Task: estimate the PBEsol result for La4ZrSi2O12 [R-3] (-2.4% biaxial strain in the (0001) plane).
Answer: volume 11.3 Å³ per atom

Q: What does PBE give for trigonal In<sub>3</sub>AlGa<sub>2</sub>P<sub>3</sub>As<sub>3</sub> [P31m, No. 157] (-0.5% biaxial strain in the (0001) plane)?
A: The strain normal to the (0001) plane is 0.229 %.

Q: What does LDA give for monoclinic Ni<sub>3</sub>GeSi<sub>2</sub> [Pm, No. 6] (+2% uniaxial strain along [001])?
A: The volume is 11.5 Å³ per atom.

Task: estimate the SevenNet-0 (machine-learned potential) result for monoclinic Ir<sub>3</sub>NiSi<sub>4</sub> [Pm, No. 6] (remark: without LO-TO splitting).
Answer: highest zone-center phonon frequency 350 cm⁻¹

Q: What does PET-OMAD-S (machine-learned potential) give for SnSb [P4/mmm] (-0.75% uniaxial strain along [110])?
A: The volume is 28.2 Å³ per atom.
In the lab, unstrained SnSb (Fm-3m) shows a volume of 28.79 Å³/atom (diffraction).

Task: estimate the PBEsol result for orthorhombic Hf<sub>4</sub>CN<sub>3</sub> [Cmmm, No. 65].
Answer: formation energy -1.71 eV per atom

Q: What does PBEsol give for chalcopyrite CuBS<sub>2</sub>?
A: The lattice constant a is 4.938 Å, the lattice constant c is 9.014 Å, the density is 4.184 g/cm³, the mean distance to the nearest neighbour is 2.013 Å, the shortest distance from S to its first shell of neighbours is 1.938 Å and the longest distance from S to its first shell of neighbours is 1.938 Å.
In the lab, it shows a = 5.044, c = 8.947 Å (powder X-ray diffraction).

Task: estimate the PBEsol result for tetragonal ordered Hf<sub>0.75</sub>Zr<sub>0.25</sub>O<sub>2</sub> [P-42m, No. 111] (+1% biaxial strain in the (001) plane) (remark: without LO-TO splitting).
Answer: highest zone-center phonon frequency 702 cm⁻¹

Task: estimate the PBE+U result for monoclinic ordered GdAs<sub>0.5</sub>P<sub>2.5</sub> [C2/m, No. 12].
Answer: volume 19.9 Å³ per atom

Q: What does rSCAN give for WTiO4 [I-4m2] (+1.5% biaxial strain in the (001) plane)?
A: The density of states within about 0.2 eV of the Fermi level is 0.353 states/eV per atom, the energy relative to the unstrained cell is 10.05 meV/atom and the mean in-plane stress, positive in tension is 10.10 GPa.

Q: What does PBEsol give for monoclinic Mg<sub>5</sub>ZnO<sub>6</sub> [C2/m, No. 12] (remark: doubtful)?
A: The hole mass (harmonic mean over directions) is 2.342 m_e.

Task: estimate the PBEsol result for monoclinic ordered Sc<sub>0.75</sub>Ga<sub>0.25</sub>N [C2/m, No. 12] (on the lattice of Sc3InN4) (remark: doubtful).
Answer: static dielectric constant 96.8

Task: estimate the MACE-MPA-0 (machine-learned potential) result for tetragonal BaMgCd<sub>2</sub>O<sub>4</sub> [P4/mmm, No. 123].
Answer: lowest optical phonon at the zone centre (negative if imaginary) -225.6 cm⁻¹

Task: estimate the PBEsol result for monoclinic Li<sub>6</sub>S<sub>2</sub>HCl [C2, No. 5].
Answer: density 1.414 g/cm³, lattice constant a 6.646 Å, lattice constant b 5.756 Å, lattice constant c 8.861 Å, β of the conventional cell 99.75 ° and mean distance from the Cl site to its 10 nearest neighbours 3.094 Å

Task: estimate the MACE-MPA-0 (machine-learned potential) result for tetragonal Mn<sub>2</sub>GaAlGe<sub>2</sub> [P4mm, No. 99] (-2.4% biaxial strain in the (110) plane).
Answer: energy relative to the unstrained cell 12.12 meV/atom and mean in-plane stress, positive in tension -5.625 GPa

Task: estimate the LDA result for tetragonal TlGaF<sub>4</sub> [I-4m2, No. 119] (remark: without LO-TO splitting).
Answer: highest zone-center phonon frequency 602 cm⁻¹

Q: What does PET-OMAD-S (machine-learned potential) give for orthorhombic HfWO<sub>5</sub> [Amm2, No. 38]?
A: The volume is 14.0 Å³ per atom.

Task: estimate the MACE-MPA-0+D3(BJ) (machine-learned potential) result for rhombohedral PbBi<sub>2</sub>SnO<sub>6</sub> [R3, No. 146].
Answer: volume 15.8 Å³ per atom

Task: estimate the PET-MAD-S 1.6+D3(BJ) (machine-learned potential) result for cubic silver metavanadate [Fd-3m, No. 227].
Answer: shear modulus (Hill average) 35.89 GPa, Young's modulus (Hill average) 99.87 GPa, elastic constant C11 182.5 GPa, elastic constant C12 138.4 GPa, elastic constant C44 49.75 GPa and Poisson's ratio (Hill average) 0.391

Task: estimate the LDA result for cubic ordered Sc<sub>0.75</sub>In<sub>0.25</sub>N [Pm-3m, No. 221].
Answer: lattice constant a 4.479 Å, density 5.650 g/cm³ and mean distance to the nearest neighbour 2.239 Å

Task: estimate the PBE result for tetragonal MnCuHg<sub>2</sub> [P4/mmm, No. 123] (remark: doubtful).
Answer: mean Fermi velocity 4.966 10⁵ m/s

Q: What does LDA give for ZrO2 [P42/nmc]?
A: The theoretical band gap is 3.93 eV.
In the lab, it shows a band gap of 5.8 eV (tetragonal).

Task: estimate the LDA result for a two-dimensional structure of ZnGe<sub>2</sub>O<sub>3</sub>.
Answer: hole mass (harmonic mean over directions) 2.927 m_e

Task: estimate the PBEsol result for La2FeSiO6 [P4/mmm].
Answer: volume 10.9 Å³ per atom

Q: What does PBE+D3(BJ) give for zinc-blende InP [F-43m] (+2.4% shear strain between [110] and [001])?
A: The lowest optical phonon at the zone centre (negative if imaginary) is 297.3 cm⁻¹.

Q: What does MACE-MPA-0 (machine-learned potential) give for hexagonal Th<sub>2</sub>PdAu<sub>3</sub> [P-6m2, No. 187]?
A: The bulk modulus is 107 GPa.

Q: What does LDA give for trigonal Bi<sub>2</sub>SbTe<sub>2</sub>S [P-3m1, No. 164]?
A: The density of states within about 0.2 eV of the Fermi level is 0.585 states/eV per atom.

Q: What does PBE+U give for monoclinic Mg<sub>3</sub>GeO<sub>4</sub> [C2/m, No. 12] (remark: doubtful)?
A: The hole mass (harmonic mean over directions) is 1.899 m_e.

Task: estimate the PBE result for hexagonal CdInNH<sub>2</sub> [P-6m2, No. 187] (remark: doubtful: it includes the strain energy of another functional's geometry).
Answer: formation energy 0.68 eV per atom

Q: What does LAK give for Co3Ru3Ni2 [Pmm2]?
A: The density of states within about 0.2 eV of the Fermi level is 0.918 states/eV per atom, the spin polarisation near the Fermi level is -7.04 % and the largest spin moment on one atom is 1.982 μB.

Task: estimate the PBEsol result for rhombohedral TiTaC<sub>2</sub> [R-3m, No. 166].
Answer: density of states within about 0.2 eV of the Fermi level 0.295 states/eV per atom and mean Fermi velocity 6.799 10⁵ m/s

Q: What does PBE give for B1 sodium hydride (remark: without LO-TO splitting)?
A: The highest zone-center phonon frequency is 497 cm⁻¹.
In experiments on it, the highest zone-centre phonon is 500.3 cm⁻¹ (powder, zone-centre TO phonon).